Calculated properties

Ta2Os (C2/m) by PBE -> formation energy from the elements -0.28 eV atom⁻¹
Li2Zr3Ge3 (P63/mcm), no spin by r²SCAN -> mean atomic volume 18.6 Å³/atom
ThNiP (P4/nmm) by r²SCAN -> mean atomic volume 18.3 Å³/atom
CaNi6 (I4/mmm) by r²SCAN -> net magnetic moment μ 0.48 Bohr magnetons per atom
LuTaO4 (P21212) by r2SCANh -> computed minimum direct band gap 4.57 eV, crystallographic density D_x 9.32 g/cm³, E_compound − E_competing phases 92 meV/atom; vs measured: LuTaO4 (phase not stated): density 9.75 g/cm³
Sr5Co2Fe2O11 (Cm) by r2SCAN+U -> largest site-resolved magnetic moment 3.72 Bohr magnetons, spontaneous magnetization 0.00 T, energy change from FM to the most stable non-FM ordering -142 meV per magnetic atom
double perovskite Ba2MgMoO6 by HSE06 -> computed minimum direct band gap 3.62 eV, crystallographic density D_x 6.19 g/cm³; vs measured: band gap 2.7 eV (powder, diffuse reflectance)
BeMnF4 (I41/amd) by r2SCAN+U -> net magnetic moment μ 0.00 Bohr magnetons per atom
Tl3MnI5 (I4/mcm) by r2SCAN+U -> crystallographic density D_x 6.12 g/cm³, E_compound − E_competing phases 20 meV/atom
TaFeAs (Pnma), no spin by r²SCAN -> crystallographic density D_x 12.63 g/cm³, cohesive energy per atom 5.42 eV atom⁻¹, electronic density of states at the Fermi level N(E_F) 0.267 per eV per atom
ScZr2 (I4/mmm) by PBE -> crystallographic density D_x 5.37 g/cm³, E_compound − E_competing phases 65 meV/atom, cohesive energy per atom 5.46 eV atom⁻¹, electronic density of states at the Fermi level N(E_F) 1.69 per eV per atom
V2Ni3 (Immm) by r²SCAN -> crystallographic density D_x 8.15 g/cm³, E_compound − E_competing phases 26 meV/atom, cohesive energy per atom 4.85 eV atom⁻¹, electronic density of states at the Fermi level N(E_F) 0.83 per eV per atom
NaMg2GaS4 (I-4) by r²SCAN -> net magnetic moment μ 0.00 Bohr magnetons per atom
Mg2NbN3 (Cmc21) by r²SCAN -> crystallographic density D_x 3.86 g/cm³, E_compound − E_competing phases 44 meV/atom, cohesive energy per atom 5.23 eV atom⁻¹
KSbP2Se6 (P21) by r2SCAN+rVV10 -> energy required to release solid Se 0.27 eV atom⁻¹, first-step mass loss due to Se release 34.0 %
MgP4 (P41212) by DD-r2SCANH -> computed E_g 2.22 eV